First-principles data

When BaCoMnO5Sr (Pmmm, #47) is calculated with WC, the volume is 13 Å³/atom.
We ran PBE on rhombohedral perovskite GaLaO3 and found that its volume is 12 Å³/atom. As measured, it has a volume of 11.91 Å³/atom (diffraction).
We ran MACE-MPA-0 (machine-learned potential) on Be2SSe (P-4m2, #115) and found that its volume is 16 Å³/atom.
When ilmenite-type GeMgO3 is calculated with rigid-ion Morse (force field), the volume is 10 Å³/atom. In experiments on GeMgO3 (R-3), the volume is 9.67 Å³/atom (diffraction).
We ran PET-MAD-S 1.6 (machine-learned potential) on YSc2Al3N6 (yttrium scandium aluminum nitride) (P2/m, #10) and found that its volume is 11 Å³/atom.
When S5SeSn4Te2 (Cm, #8) is calculated with PET-OMat-S (machine-learned potential), the volume is 27 Å³/atom.
We ran MEAM (force field) on intermetallic PtNi5 (Cmmm, #65) and found that its volume is 12 Å³/atom.
We ran PBE+D3(BJ) on Ag4Al3GaO4Se4 (R3m, #160) and found that its volume is 17 Å³/atom.
We ran MACE-MPA-0 (machine-learned potential) on intermetallic TiMn2Sn (Ama2, #40) and found that its volume is 16 Å³/atom.
When WN (P63mc) is calculated with PBEsol, the volume is 12 Å³/atom. In the lab, WN (P-6m2) shows a volume of 10.23 Å³/atom (diffraction).
We ran MACE-MPA-0 (machine-learned potential) on GeO8Si2Sn (Pm, #6) and found that its volume is 10 Å³/atom.
We ran PBEsol on C (Fd-3m) and found that its volume is 6 Å³/atom. In the lab, it shows a volume of 5.67 Å³/atom (313 K, diffraction).
When La3YSe4 (lanthanum yttrium selenide) (Pm-3m, #221) is calculated with PET-OMAD-S (machine-learned potential), the volume is 26 Å³/atom.
When FeCo8Se8 (Fm-3m) is calculated with PBEsol, the volume is 15 Å³/atom.
We ran PET-OMat-S+D3(BJ) (machine-learned potential) on 3R-Se2W (R3m, #160) and found that its volume is 20 Å³/atom. Measurements on Se2W (P63/mmc) find a volume of 20.15 Å³/atom (diffraction).
When K2AuAs (potassium gold arsenide) (Cmcm, #63) is calculated with PET-OMAD-S+D3(BJ) (machine-learned potential), the volume is 26 Å³/atom.
When FeB-type MnB (Pnma) is calculated with MACE-MPA-0 (machine-learned potential), the volume is 8 Å³/atom. In experiments on it, the volume is 8.58 Å³/atom (diffraction).
We ran PBE+D3 on CsCl-type BrCs and found that its volume is 42 Å³/atom.
We ran rev-vdW-DF2 on 2H-S2W (P6_3/mmc, #194) and found that its volume is 18 Å³/atom. As measured, it has a volume of 17.68 Å³/atom (diffraction).
When As3In5P2 (R3m, #160) is calculated with MACE-MPA-0+D3(BJ) (machine-learned potential), the volume is 28 Å³/atom.
When BaO6PbRuSn (I-4, #82) is calculated with MACE-MPA-0 (machine-learned potential), the volume is 14 Å³/atom.
When cubic perovskite YAlO3 (Pm-3m) is calculated with MACE-MPA-0 (machine-learned potential), the volume is 10 Å³/atom. Measurements on YAlO3 (P63/mmc) find a volume of 12.34 Å³/atom (diffraction).
We ran r²SCAN on CaF2-type NiSi2 and found that its volume is 13 Å³/atom. Experimentally, it has a volume of 13.17 Å³/atom (diffraction).
We ran MACE-MPA-0 (machine-learned potential) on Mg2CdZnO4 (magnesium cadmium zinc oxide) (Amm2, #38) and found that its volume is 14 Å³/atom.
We ran r²SCAN on Pb2ZrNbO6 (lead zirconium niobium oxide) (Fm-3m, #225) and found that its volume is 14 Å³/atom.
We ran r²SCAN on KAgAlF5 (Pmmm) and found that its volume is 15 Å³/atom.
We ran PBE on rock-salt TiC (Fm-3m) and found that its volume is 10 Å³/atom. In the lab, it shows a volume of 10.13 Å³/atom (diffraction).
When Hf3O16Si2Zr3 (F222, #22) is calculated with PBEsol, the volume is 10 Å³/atom.
When Ti2Pd3 (Cmcm) is calculated with PBEsol, the volume is 15 Å³/atom. In the lab, Ti2Pd3 (Cmcm) shows a volume of 15.33 Å³/atom (diffraction).
We ran GFN1-xTB (tight binding) on CGeSi14 (Pm, #6) and found that its volume is 20 Å³/atom.
We ran PET-MAD-S 1.6+D3(BJ) (machine-learned potential) on cubic BaO3Zr and found that its volume is 15 Å³/atom. Measurements on it find a volume of 14.73 Å³/atom (diffraction).
We ran PET-OMAD-S (machine-learned potential) on Ge2Si2TaTi (F222, #22) and found that its volume is 15 Å³/atom.